| compound | space group | method | result | expt. |
|---|---|---|---|---|
| Mg2AuAs | Amm2 | DFT-r2SCAN | shear modulus 28.1 GPa; Young's modulus of elasticity 74.8 GPa; Poisson's ratio 0.33; crystal density 6.89 g/cm^3; bulk modulus of elasticity 72.6 GPa; elastic anisotropy (universal index) 1.2 | - |
| PaPdKSe3 | Cmcm, no. 63 | r2SCAN+rVV10 | d_NN(Pd–Se) 2.53 Å; d_NN(Pa–Se) 2.81 Å; d_NN(K–Se) 3.27 Å | - |
| W2PuNaO8 | I-4, no. 82 | r2SCAN shifted to the HSE06 gap | n(0) 1.99; optical dielectric constant 3.97; index of refraction n for 589 nm light 2.04; optical anisotropy Δn in the long-wavelength limit 0.044; optical birefringence at 589 nm 0.048; Abbe number 29 | - |
| NbBa3O6 | P1, no. 1 | DFT-r2SCAN | mean net atomic charge of Ba from Bader analysis 1.57 e; mean net atomic charge of Nb from Bader analysis 2.82 e; mean net atomic charge of O from Bader analysis -1.26 e | - |
| Nd7O17Se4Cl3 | P-1, no. 2 | DFT-r2SCAN | hole mass 8° off the bc-plane normal 7.6 m_0; effective hole mass along a direction tilted 18° from the normal to the a–b plane 14 m_0; effective mass of holes at 19° to the b-axis 26 m_0 | - |
| Bi2Sc2K2Se | I4/mmm, no. 139 | r2SCAN+rVV10 | ε_2^inter(3 eV) 9.0; ε_2^inter(5 eV) 5.0 | - |
| BiLa2S | R-3m, no. 166 | r2SCAN+rVV10 | average Bader volume per La atom 24.1 Å^3; average Bader volume per Bi atom 43.6 Å^3; average Bader volume per S atom 30.3 Å^3 | - |
| IrScF6 | R-3, no. 148 | DFT-r2SCAN | average Bader volume per Sc atom 8.2 Å^3; average Bader volume per Ir atom 13.8 Å^3; average Bader volume per F atom 14.3 Å^3 | - |
| Zn4ZrY3 | P4/mmm, no. 123 | DFT-r2SCAN | average Bader volume per Y atom 17.4 Å^3; average Bader volume per Zr atom 18.1 Å^3; average Bader volume per Zn atom 25.4 Å^3 | - |
| CrCuCs2Se4 | Fddd, no. 70 | r2SCAN+rVV10 | magnetisation μ_0M 0.047 T; spin polarisation at the Fermi level 100 % | - |
| Sc2BaS4 | Cmcm, no. 63 | r2SCAN with spin–orbit coupling | spin splitting of the valence band 0.00 meV; linear spin-splitting coefficient for holes 0.00 eV Å; conduction band spin-splitting energy 0.00 meV; spin-splitting parameter α of the conduction band 0.00 eV Å | - |
| bonattite (CuSO4·3H2O) | - | r2SCAN+rVV10 | mean atomic volume 8.6 Å^3/atom | volume 8.85 Å³/atom (diffraction) |
| Fr4HgP2 | R-3m | r2SCAN with spin–orbit coupling | bandgap (r2SCAN, SOC included) 0.67 eV | - |
| Ta2BaO6 | Pbam, no. 55 | DFT-r2SCAN | bulk elastic modulus 137 GPa | - |
| MoCrGa2O6 | C2/c, no. 15 | r2SCAN+U | electron effective mass in a direction tilted 7 degrees from the a axis 5.9 m_0; electron effective mass along b 6.9 m_0; electron effective mass at 7° from the normal to the ab plane 14 m_0 | - |
| ScPdZnO4 | C2/c, no. 15 | DFT-HSE06 | calculated band gap E_g 1.63 eV | - |
| BeAgCsCl4 | P21/m, no. 11 | r2SCAN with spin–orbit coupling | bandgap (r2SCAN, SOC included) 4.03 eV | - |
| Zn3RhBa | C2/m, no. 12 | DFT-r2SCAN | intraband plasma frequency 3.38 eV; root-mean-square Fermi velocity 4.28 ×10⁵ m/s; ρ_0λ product 20.6 ×10⁻¹⁶ Ω m²; minimum plasma frequency 2.25 eV; max. plasma freq. 4.24 eV; best-axis ρλ 15.0 ×10⁻¹⁶ Ω m² | - |
| TaNb5Ru2 | I4/mmm | DFT-r2SCAN | average Bader volume per Ta atom 17.2 Å^3; average Bader volume per Nb atom 15.3 Å^3; average Bader volume per Ru atom 20.1 Å^3 | - |
| In2Zn | I4/mcm, no. 140 | DFT-r2SCAN | reflectivity at 450 nm 90 %; reflectivity at 550 nm 90 %; reflectivity at 633 nm 90 %; reflectivity at 650 nm 90 % | - |
| AuPd6Mg2 | P42/mnm, no. 136 | DFT-r2SCAN | bare conduction-electron plasma energy E_p 3.78 eV; minimum principal-axis bare plasma energy ħω_p,min 2.76 eV; −Re(ε)/Im(ε) at a wavelength of 633 nm 0.39; total solar absorptance of an opaque surface 37 %; T_vis of a 10 nm film 26 %; spectral width of the indefinite-permittivity range 0.00 eV | - |
| CdTlSF | R-3m, no. 166 | r2SCAN+rVV10 shifted to the HSE06 gap | n(0) 2.19; optical dielectric constant 4.81; index of refraction n for 589 nm light 2.33; optical anisotropy Δn in the long-wavelength limit 0.062; optical birefringence at 589 nm 0.038; direct absorption edge (α = 1 μm⁻¹) 2.45 eV | - |
| KGaNpO5 | C2/c | DFT-r2SCAN | mean atomic volume 15.5 Å^3/atom | - |
| NaAu2Ga4 | Pnma | DFT-r2SCAN | optical dielectric constant (real part, 633 nm) -12; imaginary relative permittivity (2nk) at 633 nm 22 | - |
| BaAgSeF | P4/nmm | GW (G0W0@r2SCAN) | calculated E_g (direct) 2.60 eV; renormalisation factor Z at the valence-band maximum 0.78; quasiparticle weight at the conduction band minimum 0.81; calculated band gap with SOC 2.51 eV; calculated minimum direct band gap with spin-orbit coupling 2.51 eV | - |
| Lu3Ni8Al | P63/mmc | DFT-r2SCAN | ε_2^inter(3 eV) 11; ε_2^inter(5 eV) 6.1 | - |
| V12Ge3P | Pmmm | DFT-r2SCAN | zz component of the P electric-field-gradient tensor in its principal axis system -0.74 ×10²¹ V/m²; P-site field-gradient asymmetry parameter 0.29 | - |
| wolframite-type MnMoO4 | P2/c | r2SCAN+U | mean-field transition temperature T_MF 40 K; Weiss temperature θ_W -8.2 K; magnon bandwidth W 6.9 meV; largest spin-wave velocity 2.0 km s⁻¹; lowest spin-wave speed c_min 0.15 km s⁻¹ | MnMoO4 (C2/m): Curie-Weiss temperature -31 K (single crystal, Curie-Weiss fit above 30 K) |
| Al2ZnSc | P4/mmm, no. 123 | DFT-r2SCAN | mean net atomic charge of Sc from Bader analysis 1.33 e; mean net atomic charge of Zn from Bader analysis -0.82 e; mean net atomic charge of Al from Bader analysis -0.25 e | - |
| RhRuBaAs2 | I-4m2, no. 119 | DFT-r2SCAN | ε_2^inter(3 eV) 10; ε_2^inter(5 eV) 7.3 | - |
| Ir5VSc2B2 | P4/mbm, no. 127 | DFT-r2SCAN | zz component of the Sc electric-field-gradient tensor in its principal axis system -0.67 ×10²¹ V/m²; Sc-site field-gradient asymmetry parameter 0.61; absolute value of the nuclear quadrupole coupling constant of scandium 3.55 MHz; highest Sc NQR frequency 0.731 MHz; zz component of the V electric-field-gradient tensor in its principal axis system -0.88 ×10²¹ V/m²; V-site field-gradient asymmetry parameter 0.00 | - |
| Sr2InAlS5 | Cmc21 | r2SCAN with spin–orbit coupling | spin splitting of the valence band 0.00 meV; linear spin-splitting coefficient for holes 0.18 eV Å; conduction band spin-splitting energy 0.00 meV | - |